* cubic silver oxide: SevenNet-0 (machine-learned potential) volume 18.9 Å3/atom; vs experiment: volume 17.98 Å³/atom (diffraction)
* antimony (Sb) in #221: vdW-DF-cx volume 29.4 Å3/atom; vs experiment: volume 31.55 Å³/atom (diffraction)
* Ti2CN in #166, +3% (0001) biaxial strain: PET-OMAD-S (machine-learned potential) volume 10.0 Å3/atom
* beta-tin in #141: PET-OMat-S (machine-learned potential) volume 28.5 Å3/atom; vs experiment: volume 27.06 Å³/atom (298 K, diffraction)